Formula & Symmetry & System & experiment & Functional & Remark & Result \\
\hline
Fe$_5$Ir & P4/mmm & - & - & DFT (PBEsol) & - & mean atomic volume 11.5 Å³/atom \\
Ba3AuAg3 & C2/m & - & - & SevenNet-0 (machine-learned potential) & - & lowest q = 0 optical phonon frequency ν$_{opt}$ (minus sign if imaginary) 25.07 cm^-1 \\
α-OSn & P4/nmm & Br atom occupying an O lattice site (Br$_{O}$), 1 of 16 replaced & - & MACE-MPA-0 (machine-learned potential) & doubtful: it includes the strain energy of another functional's geometry & substitution energy E$_{sub}$ 2.81 eV \\
Mg$_5$Sc$_4$ & I4/mmm & neutral Sc-on-Mg antisite defect (Sc$_{Mg}$) (next to 8 Mg and 4 Sc), simulation box of 27 atoms & - & hybrid DFT (HSE06) & doubtful: the average over energy may be far from the value at the Fermi level itself, and can even change the other way & near-Fermi-level density of states (DOS, window half-width ≈ 0.4 eV) 0.750 states/eV per atom \\
Hf2Ti2VN5 & R-3m & neutral Hf-on-Ti antisite, 40-atom cell & - & DFT (r2SCAN) & - & near-Fermi-level density of states (DOS, window half-width ≈ 0.4 eV) 0.405 states/eV per atom \\
SrMgTiPt2 & I-4m2 & Ca substituting for Mg, 1 in 5 & - & DFT (r2SCAN) & - & substitution energy E$_{sub}$ 0.70 eV \\
AsI$_6$MnTl & P312 & (11$\bar{2}$0) facet, t$_{film}$ = 7.3 Å & - & PET-OMat-S (machine-learned potential) & - & surface energy σ 0.01 J m-2 \\
ZrRu & Cmcm & - & ZrRu (Pm-3m): volume 17.21 Å³/atom (diffraction) & hybrid DFT (HSE06) & - & mean atomic volume 17.4 Å³/atom \\
Y2PdGa & P4/mmm & - & - & hybrid DFT (HSE06) & - & near-Fermi-level density of states (DOS, window half-width ≈ 0.4 eV) 0.458 states/eV per atom \\
BaCa$_2$MgO$_8$Si$_2$ & P$\bar{3}$ & - & - & evGW0@PBEsol & - & calculated width of the largest electronic gap close to E$_F$ 7.591 eV; calculated HOMO-LUMO gap 7.591 eV \\
Cr2B & I4/mcm & (101) surface, 11.4 Å film & Cr2B (phase not stated): work function 2.58 eV (298 K) & DFT (r2SCAN) & - & WF 4.28 eV \\
ordered ZrI$_{0.5}$Br$_{2.5}$ & Amm2 & neutral I-on-Br antisite defect (I$_{Br}$) (site 2 of 3), 32-atom cell, chemical potentials of the pure elements & - & PET-OMat-S+D3(BJ) (machine-learned potential) & - & E$_f$ 0.55 eV \\
AlGa$_3$In$_4$Se$_8$ & P$\bar{4}$2m & Cd atom occupying an In lattice site (Cd$_{In}$), 1 of 8 replaced & - & DFT (PBEsol) & - & near-Fermi-level density of states (DOS, window half-width ≈ 0.4 eV) 0.169 states/eV per atom \\
Cu$_4$Pt & I4/m & - & - & DFT (r2SCAN) & - & near-Fermi-level density of states (DOS, window half-width ≈ 0.2 eV) 0.312 states/eV per atom \\
CaMn$_4$Si$_4$Zr & P4/mmm & Pb atom occupying a Si lattice site (Pb$_{Si}$) (site 2 of 2), 1 of 16 replaced & - & DFT (PBEsol) & doubtful: the average over energy may be far from the value at the Fermi level itself, and can even change the other way & spin polarisation of the electronic states near the Fermi level 2.07 % \\
F$_4$LiY & I4$_1$/a & neutral Li-on-Y antisite defect (Li$_{Y}$), simulation box of 24 atoms & - & hybrid DFT (HSE06) & doubtful: the cell, or its vacuum, may be too small for this result & average displacement of first-nearest-neighbor atoms away from the defect site 0.178 Å; max. displacement of host atoms 0.569 Å \\
RuO3 & P6322 & (11-20) surface, 9.4 Å film & - & DFT (r2SCAN) & - & near-Fermi-level density of states (DOS, window half-width ≈ 0.2 eV) 0.466 states/eV per atom \\
Fe2IrRh6 & C2/m & (100) surface, 12.4 Å film & - & hybrid DFT (HSE06) & doubtful & WF 4.86 eV \\
γ-GeSe$_4$Sr$_2$ & - & Bi atom occupying a Se lattice site (Bi$_{Se}$) (3-fold site), 1 of 16 replaced & - & hybrid DFT (HSE06) & - & substitution energy E$_{sub}$ 2.49 eV \\
Al4PAs2Sb & I-4 & - & - & optB88-vdW & - & hole effective mass m$_h$* harmonically averaged over directions 0.247 m_0 \\
Mg$_3$SiTe & Pm$\bar{3}$m & - & - & DFT (r2SCAN) & - & mean atomic volume 25.3 Å³/atom \\
Cr$_3$Rh$_4$ & C2/m & - & - & MACE-MPA-0 (machine-learned potential) & - & incompressibility 183 GPa \\
Sc2Rh5CuB2 & P4/mbm & Fe substituting for Cu, 1 in 4 & - & vdW-DF2 & - & near-Fermi-level density of states (DOS, window half-width ≈ 0.4 eV) 0.482 states/eV per atom; spin polarisation of the electronic states near the Fermi level -2.00 %; total magnetic moment per cell 4.065 μB; max. atomic spin moment m$_s$ 3.031 μB \\
MnCo2Ge & Cmmm & - & MnCo2Ge (Fm-3m): ordered moment 3.25 μB (for Mn, XMCD) & DFT (r2SCAN) & - & near-Fermi-level density of states (DOS, window half-width ≈ 0.4 eV) 0.425 states/eV per atom; spin polarisation of the electronic states near the Fermi level 44.45 %; max. atomic spin moment m$_s$ 3.114 μB \\
BaIn$_4$Zn & P2$_1$/m & Sr atom occupying a Ba lattice site (Sr$_{Ba}$), 1 of 4 replaced & - & DFT (r2SCAN) & - & substitution energy E$_{sub}$ 0.19 eV \\
AlGa$_4$N$_2$P$_3$ & R3m & (11$\bar{2}$0) facet, t$_{film}$ = 7.2 Å & - & SCAN+rVV10 & doubtful: it includes the strain energy of another functional's geometry & surface energy σ 0.71 J m-2 \\
Bi$_2$MgTe$_4$ & R$\bar{3}$m & atomically thin sheet, 1-layer slab & - & DFT (LDA) & - & effective mass of electrons 0.09 m_0 \\
ScSi & Pnma & (001) facet, t$_{film}$ = 5.3 Å & - & hybrid DFT (HSE06) & - & WF 3.69 eV \\
Mo$_5$Ta$_2$ & R$\bar{3}$m & (10$\bar{1}$1) facet, t$_{film}$ = 7.6 Å & - & DFT (PBEsol) & - & surface energy σ 3.57 J m-2 \\
RbH2OF & Pnma & Se substituting for F, 1 in 8 & - & hybrid DFT (HSE06) & - & substitution energy E$_{sub}$ 5.15 eV \\
Ni$_2$Si$_2$Zr & I4/mmm & Al atom occupying a Ni lattice site (Al$_{Ni}$), 1 of 10 replaced & - & vdW-DF2 & doubtful: it includes the strain energy of another functional's geometry & substitution energy E$_{sub}$ 0.67 eV \\
RbK4F5 & - & (110) film, about 11 Å thick ({321} on the underlying cubic axes) & - & hybrid DFT (HSE06) & - & calculated energy band gap 5.94 eV \\